{"compound": "CaF6MgRb2", "space_group": "Fm-3m", "method": "PBE", "mean electron mass [m_e]": 0.49}
{"compound": "MoNa4O8W", "space_group": "F-43m", "method": "r2SCAN", "remark": "doubtful", "mean electron mass [m_e]": 7.67}
{"compound": "AlGa2In3N6", "space_group": "Cm", "method": "PBEsol+D3", "mean electron mass [m_e]": 0.08}
{"compound": "Mg2O6SiSn", "space_group": "Cc", "method": "LDA", "mean electron mass [m_e]": 0.38}
{"compound": "AlGa3N2P2", "space_group": "Cm", "method": "r2SCAN", "mean electron mass [m_e]": 0.17}
{"compound": "Al2As3GaInSb", "space_group": "Cm", "method": "r2SCAN", "remark": "doubtful", "mean electron mass [m_e]": 0.18}
{"compound": "AgLi4Na3S4", "space_group": "P-43m", "method": "PBE", "mean electron mass [m_e]": 0.30}
{"compound": "MoS6W2", "space_group": "Cm", "system": "two-dimensional structure, 2 layers", "method": "PBE+D3(BJ)", "remark": "doubtful", "mean electron mass [m_e]": 0.39}
{"compound": "C6Hf2Si3Ti", "space_group": "P31m", "method": "vdW-DF-cx", "mean electron mass [m_e]": 0.33}
{"compound": "GeLi8O8Si", "space_group": "Amm2", "method": "LDA", "mean electron mass [m_e]": 0.69}
{"compound": "GaBP2", "space_group": "P-4m2", "method": "PBE", "mean electron mass [m_e]": 0.26}
{"compound": "3R-molybdenum diselenide", "method": "PBE+D3(BJ)", "mean electron mass [m_e]": 0.56, "experimental value": "MoSe2 (1H monolayer, P63/mmc): electron mass 0.8 m_e (monolayer, temperature dependence of Shubnikov-de Haas oscillation amplitude)"}
{"compound": "MoS5TeW2", "space_group": "Cm", "system": "two-dimensional structure, 1 layer", "method": "PBE", "remark": "doubtful", "mean electron mass [m_e]": 0.48}
{"compound": "NiPt3Sb4Y4", "space_group": "P-43m", "method": "PBE", "remark": "doubtful: the gap is so narrow that the bands may be inverted", "mean electron mass [m_e]": 0.80}
{"compound": "SiGeS4O12", "space_group": "P-1", "method": "r2SCAN", "mean electron mass [m_e]": 0.94}
{"compound": "InO3Sc", "space_group": "R3c", "method": "LDA", "mean electron mass [m_e]": 0.40}
{"compound": "Mg2TiGeO6", "space_group": "R3", "method": "LDA", "remark": "doubtful", "mean electron mass [m_e]": 2.11}
{"compound": "AlN6Sc4Y", "space_group": "C2/m", "method": "PBE", "remark": "doubtful: the gap is so narrow that the bands may be inverted", "mean electron mass [m_e]": 0.26}
{"compound": "HLaS", "space_group": "P4/nmm", "method": "r2SCAN", "mean electron mass [m_e]": 0.44}
{"compound": "Ge3O16SiSn4", "space_group": "Imm2", "method": "LDA", "mean electron mass [m_e]": 0.18}
{"compound": "O5Pb2STi2", "space_group": "Amm2", "method": "r2SCAN+rVV10", "remark": "doubtful", "mean electron mass [m_e]": 1.01}
{"compound": "AlGa2Li3O6", "space_group": "C2/m", "method": "PBEsol", "mean electron mass [m_e]": 0.24}
{"compound": "B2Na6SSe5", "space_group": "P1", "method": "r2SCAN+D3(BJ)", "mean electron mass [m_e]": 1.49}
{"compound": "Al4LaO12Y3", "space_group": "Im-3m", "method": "PBE", "mean electron mass [m_e]": 0.50}